First-principles data

PBE gives the neutral point defect v_Al in ordered AlSb0.5As0.5 (space group P-4m2) (32 atoms per supercell) an average outward breathing displacement of the defect's nearest neighbours of -0.259 Å and a max. displacement of host atoms of 0.478 Å.
PBE predicts that a (10-10) film of Sc2Al (about 13 Å thick, with Zr for the outermost Sc) has a WF of 4.01 eV.
r2SCAN predicts that MgPb2Br6 (space group P-31m) has an enthalpy of formation of -1.34 eV per atom.
PBE gives SrPb3 (space group Pm-3m) an enthalpy of formation of -0.35 eV per atom.
PET-OMat-S (machine-learned potential) predicts that the neutral point defect v_Mo in MoTaS4 (space group P-6m2) (relative to the pure elements, supercell of 24 atoms) (remark: doubtful: it includes the strain energy of another functional's geometry) has a formation energy of 6.45 eV.
LDA predicts that a two-dimensional (2D) nanosheet of CuClBr (space group Cm) (3 monolayers) has a DOS within ~0.2 eV of E_F of 0.761 states/eV per atom.
r2SCAN gives the neutral point defect P_Sb in Al4N2SbP (space group Pm) (32 atoms per supercell) a DOS within ~0.4 eV of E_F of 0.093 states/eV per atom.
PBE predicts that a (110)-oriented Pt3Cu surface (space group Pmmm) (thickness t = 6.8 Å) has a surface energy per unit area of 1.46 J m-2.
GFN1-xTB (tight binding) gives the point defect Ga_W (site 2 of 2) in NbW2MoSe8 (space group Pmm2) (sublattice concentration 1/4) a DOS within ~0.4 eV of E_F of 0.493 states/eV per atom.
PBEsol gives a (100)-oriented NaN3 surface (space group C2/m) (thickness t = 8.9 Å) an average nearest-neighbor distance of 1.496 Å, a film thickness measured between the outermost atomic centers of 6.673 Å and a min. internuclear distance of 1.177 Å.
HSE06 predicts that As substituting for Se in 2H-WSe2 (space group P63/mmc) (under +4.5% of biaxial strain in the (0001) plane, 1 in 16) has a calculated maximum gap around the Fermi energy of 0.257 eV and a calculated energy separation between the highest filled and lowest empty states of 0.000 eV. Measurements on undoped WSe2 (P63/mmc) find a band gap of 1.21 eV (indirect, bulk).
PBEsol predicts that the neutral point defect v_Ga (site 1 of 3) in ordered Ga0.6Al0.4As0.8Sb0.2 (space group R3m) (30 atoms per supercell) has an average outward breathing displacement of the defect's nearest neighbours of -0.389 Å and a max. displacement of host atoms of 0.440 Å.
optB88-vdW gives a (001)-oriented LaNbO4 surface (space group I4_1/a) (thickness t = 11.5 Å) a calculated band gap E_g of 3.81 eV. Experiment gives LaNbO4 (C2/c) an optical gap of 4.35 eV (from a fit that allows for excitons, at an unstated temperature, by diffuse reflectance, on a powder).
PBEsol predicts that α-CdIn2Se4 (ε_biaxial = +1%, strain plane (001)) has a calculated maximum gap around the Fermi energy of 0.856 eV and a calculated energy separation between the highest filled and lowest empty states of 0.856 eV. In the lab, unstrained CdIn2Se4 (α, P-42m) shows a band gap of 1.51 eV (indirect, absorption edge).
HSEsol gives Ti2HfVO8 (space group Pm) (remark: doubtful: it includes the strain energy of another functional's geometry) an energy of mixing ΔE_mix (reference states: TiVO4 and TiHfO4, both in space group Pmn21) of 4.529 meV/atom.
LDA predicts that In3Al3Sb5P (space group Cm) has an average nearest-neighbor distance around Sb (CN = 4) of 2.715 Å and an average nearest-neighbor distance around P (CN = 4) of 2.500 Å.
PBE gives the neutral point defect v_Sr in SrNi2As2 (space group I4/mmm) (relative to the pure elements, supercell of 25 atoms) a formation energy of 3.05 eV.
TPSS gives YCo2Ni2B (space group C222) (remark: doubtful) a DOS within ~0.4 eV of E_F of 0.921 states/eV per atom, a spin polarisation of the electronic states near the Fermi level of -34.16 % and a max. atomic spin moment m_s of 0.562 Bohr magnetons.
PET-OMAD-S (machine-learned potential) gives a (11-20)-oriented CuPt-ordered GaAs0.5Sb0.5 surface (space group R3m) (thickness t = 8.3 Å) a surface energy per unit area of 0.52 J m-2.
revPBE+D3(BJ) predicts that BiSbSe2Te (space group R3m) has a volume of 28.1 Å3/atom.
rev-vdW-DF2 predicts that ordered W0.5Mo0.5O3 (space group Pmn2_1) has a directionally averaged hole effective mass (harmonic mean) of 1.850 m₀.
PBE gives a (100)-oriented rutile VO2 surface (space group P4_2/mnm) (thickness t = 9.2 Å) a WF of 5.82 eV. As measured, VO2 (P21/c) has a work function of 4.81 eV.
PBE predicts that Hf4C3N (space group P4/mmm) (ε_biaxial = +1.6%, strain plane (001)) has an a of 4.693 Å and a lattice parameter c of 4.589 Å.
rev-vdW-DF2 gives 1T-HfS2 (space group P-3m1) a CBM effective mass of 0.57 m₀.